## Si₃CGe₂ (space group P3m1)
optB88-vdW results
remark: doubtful
electronic DOS in a window of about ±0.2 eV centered on the Fermi energy: 0.118 states/eV per atom

## BiSn (space group Fm3̄m), uniaxial strain ε = +1% along [110]
RPBE results
remark: doubtful: the k-mesh, or the interpolation on it, may be too coarse
electronic DOS in a window of about ±0.2 eV centered on the Fermi energy: 0.644 states/eV per atom
mean Fermi speed: 12.29 10⁵ m/s

## HfNb4C2N3 (space group R3m), at 4 GPa
DFT-PBEsol results
electronic DOS in a window of about ±0.2 eV centered on the Fermi energy: 0.322 states/eV per atom

## ordered BaCuP₀.₅Sb₀.₅ (space group P6̄m2), +1% equibiaxial strain in (0001)
DFT-PBEsol results
electronic DOS in a window of about ±0.2 eV centered on the Fermi energy: 0.198 states/eV per atom
strain energy per atom: 1.771 meV/atom
average in-plane stress (tensile positive): 1.046 GPa

## PdRuSi (space group P-62m)
DFT-PBEsol results
electronic DOS in a window of about ±0.2 eV centered on the Fermi energy: 0.931 states/eV per atom
spin polarisation of the electronic states near the Fermi level: -6.95 %
maximum spin magnetic moment on a single atom: 0.177 μB

## IrPtGe₂ (space group Pmn2₁), +1.6% equibiaxial strain in (001)
PBEsol+SOC results
electronic DOS in a window of about ±0.2 eV centered on the Fermi energy: 0.174 states/eV per atom

## AlB3N2As2 (space group R3m)
DFT-PBEsol results
electronic DOS in a window of about ±0.2 eV centered on the Fermi energy: 0.040 states/eV per atom

## ordered SnSi₁.₅Ge₀.₅C₂ (space group Cm), +1% equibiaxial strain in (001)
DFT-PBEsol results
remark: doubtful: the k-mesh, or the interpolation on it, may be too coarse
electronic DOS in a window of about ±0.2 eV centered on the Fermi energy: 0.111 states/eV per atom

## MoReSe4 (space group P-6m2)
PBE+D3(BJ) results
electronic DOS in a window of about ±0.2 eV centered on the Fermi energy: 0.545 states/eV per atom

## Ti₄C₃N (space group R3̄m), +1.5% biaxial (0001) strain at constant perpendicular cell length
DFT-PBE results
electronic DOS in a window of about ±0.2 eV centered on the Fermi energy: 0.204 states/eV per atom
strain energy per atom: 8.567 meV/atom
average in-plane stress (tensile positive): 9.113 GPa

## rock salt HgS (space group Fm3̄m)
DFT-PBEsol results
electronic DOS in a window of about ±0.2 eV centered on the Fermi energy: 0.458 states/eV per atom
mean Fermi speed: 5.767 10⁵ m/s

## HfZrW2Mo2 (space group Imm2), +0.75% biaxial strain in the (001) plane
PBE+SOC results
electronic DOS in a window of about ±0.2 eV centered on the Fermi energy: 0.502 states/eV per atom

## HfTiWC (space group P6̄m2)
vdW-DF2 results
electronic DOS in a window of about ±0.2 eV centered on the Fermi energy: 0.957 states/eV per atom

## Fe₂Co₃Ni₃ (space group P4̄m2), -0.8% equibiaxial strain in (001)
DFT-PBE results
electronic DOS in a window of about ±0.2 eV centered on the Fermi energy: 0.773 states/eV per atom
spin polarisation of the electronic states near the Fermi level: -60.37 %
maximum spin magnetic moment on a single atom: 2.742 μB
strain energy per atom: 1.159 meV/atom
average in-plane stress (tensile positive): -1.955 GPa

## Mn5Pt2Pd3 (space group P2/m), +2.4% biaxial strain in the (010) plane
DFT-PBE results
electronic DOS in a window of about ±0.2 eV centered on the Fermi energy: 0.435 states/eV per atom
spin polarisation of the electronic states near the Fermi level: -32.32 %
maximum spin magnetic moment on a single atom: 3.960 μB
strain energy per atom: 12.03 meV/atom
average in-plane stress (tensile positive): 5.312 GPa

## TiSe₂, two-dimensional crystal
DFT-PBE results
electronic DOS in a window of about ±0.2 eV centered on the Fermi energy: 0.303 states/eV per atom

## MgZnCu (space group Imma)
PW91 results
electronic DOS in a window of about ±0.2 eV centered on the Fermi energy: 0.231 states/eV per atom

## half-Heusler NiMnSb (space group F-43m), at 20 GPa
DFT (r2SCAN) results
electronic DOS in a window of about ±0.2 eV centered on the Fermi energy: 0.189 states/eV per atom
mean Fermi speed: 10.12 10⁵ m/s
spin polarisation of the electronic states near the Fermi level: 99.63 %
maximum spin magnetic moment on a single atom: 3.717 μB
measured: NiMnSb (half-Heusler, F-43m) at ambient pressure: ordered moment = 3.85 μB (for Mn, spin moment only, XMCD sum rules)

## WSe₃ (space group Pm3̄m)
GFN1-xTB (tight binding) results
electronic DOS in a window of about ±0.2 eV centered on the Fermi energy: 0.635 states/eV per atom
mean Fermi speed: 2.987 10⁵ m/s

## hexagonal close-packed Pb
DFT-PBEsol results
electronic DOS in a window of about ±0.2 eV centered on the Fermi energy: 0.578 states/eV per atom
isotropically averaged Drude plasma energy: 8.505 eV
ω_p (basal plane): 8.363 eV
unscreened plasma frequency along c: 8.782 eV
direction-averaged resistivity scaling figure of merit (ρ_0λ): 8.790 10⁻¹⁶ Ω m²
in-plane ρλ product: 9.124 10⁻¹⁶ Ω m²
measured: Pb (Fm-3m): plasma energy = 7.36 eV (from a Drude fit to permittivity), plasma energy = 7.36 eV (Drude fit by eye to infrared optical constants)

## Ga₃N₂As (space group P3m1)
DFT-PBE results
electronic DOS in a window of about ±0.2 eV centered on the Fermi energy: 0.131 states/eV per atom

## AlCu (space group P6̄m2), +2.4% biaxial (0001) strain at constant perpendicular cell length
DFT (LDA) results
electronic DOS in a window of about ±0.2 eV centered on the Fermi energy: 0.261 states/eV per atom
strain energy per atom: 11.74 meV/atom
average in-plane stress (tensile positive): 5.732 GPa

## Ru₃Co₅ (space group Pmm2)
DFT-PBE results
electronic DOS in a window of about ±0.2 eV centered on the Fermi energy: 1.482 states/eV per atom

## Sr₂CuO₃ (space group Immm), +1.5% biaxial (001) strain at constant perpendicular cell length
DFT-PBEsol results
electronic DOS in a window of about ±0.2 eV centered on the Fermi energy: 0.117 states/eV per atom
strain energy per atom: 4.091 meV/atom
average in-plane stress (tensile positive): 3.235 GPa

## Ga₄NPAs₂ (space group R3m), same cell size and shape as Al₄NPAs₂
DFT (r2SCAN) results
electronic DOS in a window of about ±0.2 eV centered on the Fermi energy: 0.058 states/eV per atom

## ZrSi₄C₃Ge₂ (space group R3m), at a pressure of 6 GPa
DFT-PBEsol results
remark: doubtful: the cells may differ in a second way, such as a distortion that only some of them made, so their differences needn't come from the stated change
electronic DOS in a window of about ±0.2 eV centered on the Fermi energy: 0.388 states/eV per atom

## Ta3WMo2 (space group Amm2), -0.75% uniaxial strain along [010]
DFT (r2SCAN) results
electronic DOS in a window of about ±0.2 eV centered on the Fermi energy: 0.689 states/eV per atom
strain energy per atom: 0.803 meV/atom
uniaxial stress σ (positive in tension): -1.780 GPa

## InAlSb2 (space group Amm2), +3% shear strain between [100] and [010]
DFT (r2SCAN) results
electronic DOS in a window of about ±0.2 eV centered on the Fermi energy: 0.420 states/eV per atom
shear stress τ: 0.806 GPa

## LaRu₂P₂ (space group I4/mmm)
WC results
electronic DOS in a window of about ±0.2 eV centered on the Fermi energy: 0.489 states/eV per atom

## TiNb₄Ru₅ (space group P4/mmm)
vdW-DF2 results
electronic DOS in a window of about ±0.2 eV centered on the Fermi energy: 1.188 states/eV per atom

## LiCa₂Ga (space group Fm3̄m)
DFT (r2SCAN) results
electronic DOS in a window of about ±0.2 eV centered on the Fermi energy: 0.492 states/eV per atom
mean Fermi speed: 3.561 10⁵ m/s
modulus of rigidity (Hill average): 23.64 GPa
Young's modulus E in the Hill approximation: 56.38 GPa
c11: 51.74 GPa
c12: 19.96 GPa

## Ge2Ti2Te5 (space group P-3m1), +1.5% biaxial strain in the (11-20) plane
r2SCAN+rVV10 results
electronic DOS in a window of about ±0.2 eV centered on the Fermi energy: 0.675 states/eV per atom